Within r2SCAN, CuHf [P4/nmm] is found to have a crystal density of 12.05 g/cc, a formation energy ΔEcp relative to the most competing phases of 24 meV per atom, a cohesion energy of 5.28 eV per atom and a DOS at the Fermi level of 0.54 per eV per atom.

Within r2SCAN, rock salt manganous sulfide is found to have a B0 of 84 GPa. As measured, it has a bulk modulus of 74 GPa (powder, X-ray diffraction in a diamond anvil cell).

Within r2SCAN, Cr3Tc2C4 [R3m] is found to have a shear modulus of 236 GPa and a Young's modulus E of 578 GPa.

Within HSE06+D3, AgLiPbS₄Si [I-4] is found to have a computed lowest direct bandgap of 2.56 eV, a crystal density of 5.00 g/cc and a formation energy ΔEcp relative to the most competing phases of 3 meV per atom.

Ir₂MgSn₂ [Pmmn] was studied in r2SCAN, where its net spin moment equals 0.00 μB/atom.

zirconium(IV) molybdate [C2/m] was studied in HSE06, where its computed lowest direct bandgap equals 4.37 eV.

Within HSE06, beta-MnO2 [P42/mnm] is found to have a computed lowest direct bandgap of 2.20 eV, a crystal density of 5.29 g/cc and a formation energy ΔEcp relative to the most competing phases of -33 meV per atom. In the lab, it shows a band gap of 0.26 eV (β) and a density of 5 g/cm³ (pyrolusite (beta, rutile type), approximate value).

LaAsO4 [I41/a] (temperature: 300) was studied in Boltzmann equation in PET-MAD, on a structure that the potential relaxed and DFT didn't, where its coherence (tunnelling) conductivity normalised to total κL at 300 K (BTE, MLIP force constants) equals 3.62 %, its MLIP-BTE ratio of four-phonon to total scattering for heat-conducting modes at T = 300 K equals 4.7 %, its MFP below which phonons contribute 50% of κ_lat at 300 K (ML potential, BTE) equals 29.9 nm, its BTE-calculated a-axis lattice thermal conductivity κL at T = 300 K using a machine learning potential (MLP) equals 7.88 W m⁻¹ K⁻¹, its lattice thermal conductivity along the b axis at 300 K from the Boltzmann transport equation with a machine-learning potential equals 7.88 W m⁻¹ K⁻¹ and its lattice contribution to the c-axis thermal conductivity at 300 K from Boltzmann transport theory with a machine learning potential (MLP) equals 4.93 W m⁻¹ K⁻¹.

Within optB86b-vdW, Nb₂O₈TiW [C2/m] is found to have a volume per atom of 11.4 Å3/atom.

Within HSE06 with spin-orbit coupling where it matters, monoclinic monocalcium gallate is found to have an electron band mass of 0.38 mₑ.

Within BSE on r2SCAN, Br₅Ga₃O [P-1] (element: O) is found to have an energy of the first O K-edge peak below the conduction band minimum (BSE) of 0.9 eV and a linear dichroism at the O 1s absorption edge of 4.57 Mb.

The (010) surface of Na4F [Cmcm] was studied in r2SCAN, where its workfunction equals 1.74 eV.